1. Ti1 V4 W3 (P-4m2): r²SCAN largest atomic magnetic moment 0.99 Bohr magnetons, spontaneous magnetization 0.26 T, absolute value of the spin polarization at EF 35 %
2. Mo2 S4 V1 (C2/m): r²SCAN largest atomic magnetic moment 2.12 Bohr magnetons, spontaneous magnetization 0.00 T, magnetic energy difference ΔE = E_other − EFM (lowest-energy other order) -177 meV per magnetic atom
3. dicalcium cuprate (Ca2CuO3) (Immm): r2SCAN+U largest atomic magnetic moment 0.55 Bohr magnetons, spontaneous magnetization 0.00 T, magnetic energy difference ΔE = E_other − EFM (lowest-energy other order) -177 meV per magnetic atom; vs expt.: ordered moment 0.09 μB (quasi one-dimensional corner-sharing Cu-O chain structure, single crystal, for Cu, zero-field muon spin relaxation)
4. As3 Cr2 In1 (Pmn2_1): r2SCAN+rVV10 largest atomic magnetic moment 3.09 Bohr magnetons, spontaneous magnetization 0.00 T, absolute value of the spin polarization at EF 0.00 %, magnetic energy difference ΔE = E_other − EFM (lowest-energy other order) -77 meV per magnetic atom
5. copper manganese antimonide (MnCuSb) (F-43m): r²SCAN largest atomic magnetic moment 4.20 Bohr magnetons, spontaneous magnetization 0.00 T, absolute value of the spin polarization at EF 0.00 %, magnetic energy difference ΔE = E_other − EFM (lowest-energy other order) -47 meV per magnetic atom; vs expt.: ordered moment 3.4 μB (for Mn, 10 K, time-of-flight neutron powder diffraction refinement)
6. Fe2 Ge4 Ru6 Ta1 Ti3 (R-3m): r²SCAN largest atomic magnetic moment 1.67 Bohr magnetons, spontaneous magnetization 0.00 T, absolute value of the spin polarization at EF 0.00 %, magnetic energy difference ΔE = E_other − EFM (lowest-energy other order) -100 meV per magnetic atom
7. Ga3 Ni6 Ta2 V1 (P6_3/mmc): r²SCAN largest atomic magnetic moment 1.18 Bohr magnetons, spontaneous magnetization 0.00 T, absolute value of the spin polarization at EF 0.00 %, magnetic energy difference ΔE = E_other − EFM (lowest-energy other order) -13 meV per magnetic atom
8. As1 Ni3 Ti2 Zr1 (Pmm2): r²SCAN (remark: the magnetic order is undecided) largest atomic magnetic moment 0.65 Bohr magnetons, spontaneous magnetization 0.10 T, absolute value of the spin polarization at EF 5 %, magnetic energy difference ΔE = E_other − EFM (lowest-energy other order) 1 meV per magnetic atom